At the r²SCAN level, Ni1 P2 Y1 (#62) shows a volume of 16.5 Å³/atom. At the r²SCAN level, Ca3 Ge3 Zn2 (#63) shows a volume of 22.4 Å³/atom. At the r²SCAN level, Nd2 Th3 (#166) shows a volume of 33.3 Å³/atom. In experiments on LaS (Fm-3m), the volume is 24.24 Å³/atom (diffraction). At the r²SCAN+rVV10 level, rock-salt lanthanum monosulfide (#225) shows a volume of 25.2 Å³/atom. According to r²SCAN, Mg2 Nb2 O7 (#14) has a volume of 11.3 Å³/atom. As measured, La1 Pd5 (P6/mmm) has a volume of 17.97 Å³/atom (diffraction). According to r²SCAN, La1 Pd5 (#191) has a volume of 18.4 Å³/atom. When Ga2TeSe2 (I41md) is measured, the volume is 28.26 Å³/atom (diffraction). According to r²SCAN+rVV10, Ga2TeSe2 (I41md) has a volume of 28.3 Å³/atom. According to r²SCAN, Pd1 Ti2 V1 (#225) has a volume of 15.4 Å³/atom. According to r²SCAN+rVV10, Ba3 Bi2 O6 (#139) has a volume of 19.0 Å³/atom. At the r²SCAN level, CaN2 (calcium diazenide) (#139) shows a volume of 12.9 Å³/atom. According to r²SCAN, Co1 Sb2 Ti4 (#140) has a volume of 18.4 Å³/atom. According to r²SCAN, Sr3Ga2O6 (C2/c) has a volume of 19.6 Å³/atom. According to r²SCAN, BeMoO4 (beryllium molybdate) (#82) has a volume of 19.1 Å³/atom. At the r²SCAN+rVV10 level, As1 Na1 S4 Sr1 (#40) shows a volume of 24.5 Å³/atom. At the r²SCAN+rVV10 level, PdSbO4 (I41md) shows a volume of 11.5 Å³/atom. According to r²SCAN+rVV10, Sc2GeTe4 (C2/m) has a volume of 29.5 Å³/atom. At the r²SCAN level, Cr5 Ga1 (#164) shows a volume of 13.2 Å³/atom. At the r²SCAN level, Al1 Mg2 Sc1 (#47) shows a volume of 20.5 Å³/atom. When Mo3Si (Pm-3n) is measured, the volume is 14.64 Å³/atom (diffraction). According to r²SCAN, A15 trimolybdenum silicide (#223) has a volume of 14.6 Å³/atom. At the r²SCAN level, Al1 B1 Ta1 (#63) shows a volume of 12.4 Å³/atom. According to r²SCAN, Ge2 S1 Sc3 (#71) has a volume of 19.9 Å³/atom. At the HSE06 level, CuV4O11 (Cm) shows a volume of 12.0 Å³/atom. According to r²SCAN+rVV10, As1 Cu1 Ge1 Te1 (#160) has a volume of 24.2 Å³/atom. Measurements on Ba3Cr2O8 (R-3m) find a volume of 15.74 Å³/atom (diffraction). At the r²SCAN+U level, Ba3Cr2O8 (C2) shows a volume of 15.7 Å³/atom. In the lab, GaN (P63mc) shows a volume of 11.52 Å³/atom (diffraction). At the r²SCAN+rVV10 level, cubic gallium nitride shows a volume of 11.3 Å³/atom. According to r²SCAN, B2 Co1 Nb2 (#71) has a volume of 11.1 Å³/atom. At the r²SCAN+rVV10 level, Na1 S8 Sn4 (#12) shows a volume of 24.4 Å³/atom. At the HSE06 level, Cu2HgSiS4 (Pmn21) shows a volume of 19.5 Å³/atom. According to r²SCAN, Ca1 Ga6 Pd1 (#123) has a volume of 18.8 Å³/atom. According to r²SCAN+rVV10, Ge1 Te1 Ti1 (#71) has a volume of 20.1 Å³/atom. In the lab, LuCo2 (Fd-3m) shows a volume of 15.06 Å³/atom (diffraction). According to r²SCAN, C15 LuCo2 has a volume of 14.6 Å³/atom. According to r²SCAN, Bi1 Ir1 Th1 (#216) has a volume of 26.5 Å³/atom.